First-principles data

formula; symmetry; system; functional; remark; result; measured
GeSi2N4; P2_1/m; +0.8% (001) biaxial strain; HSE06@PBE; -; theoretical smallest direct gap 5.088 eV; -
VNbO4; P-4m2; -; GGA-PBEsol; -; formation energy -2.4 eV/atom; -
Ni2TeCS2; P2_1; +1% (001) biaxial strain; GGA-PBE; -; "N(E) within ~0.4 eV of EF 0.557 states/eV per atom; strain-induced change in total energy 1.299 meV per atom; mean in-plane normal stress in the tension-positive convention 1.394 GPa"; -
indium gallium antimonide In6GaSb7; R3m; -1.6% (0001) biaxial strain; GGA-PBE; doubtful; N(E) within ~0.4 eV of EF 0.054 states/eV per atom; -
Pb4SSeTe2; C2/m; -; MACE-MPA-0 (machine-learned potential); -; "GH 21.50 GPa; Hill-averaged Young's modulus 55.01 GPa"; -
cuprite Cu2O; -; -1.5% [111] uniaxial strain; rigid-ion Morse (force field); -; mean atomic volume 13 Å³/atom; unstrained Cu2O (Pn-3m): volume = 12.96 Å³/atom (diffraction)
SrPbTi2O6; P4/mmm; -1.2% biaxial strain in the (001) plane; PET-OMAD-S (machine-learned potential); -; mean atomic volume 12 Å³/atom; -
TbMn2OsSi4; Cmcm; -; GGA-PBE; -; "a-axis lattice constant 3.813 angstrom; cell length b 11.54 angstrom; cell parameter along the c axis 10.47 angstrom"; -
γ-Ni2SiO4; -; -; PET-OMat-S (machine-learned potential); -; mean atomic volume 10 Å³/atom; volume = 9.30 Å³/atom (296 K, diffraction)
NbSiC2; P3m1; -; PET-OMat-S (machine-learned potential); -; "GH 58.47 GPa; Hill-averaged Young's modulus 158.8 GPa; elastic stiffness constant C11 317.8 GPa; elastic stiffness constant C12 100.4 GPa; elastic stiffness constant C13 116.0 GPa; elastic stiffness constant C33 383.6 GPa"; -
yttrium niobium oxide YNbO4; P-4m2; -; HSEsol; -; theoretical energy band gap 3.0 eV; YNbO4 (C2/c): optical gap = 4.4 eV (at an unstated temperature, from Tauc plots of transmittance, on a single crystal)
potassium fluoride KF; Fm-3m; +0.8% (001) biaxial strain; r²SCAN; without LO-TO splitting; top zone-centre optical mode 204 1/cm; unstrained KF (Fm-3m): highest zone-centre phonon = 185.8 cm⁻¹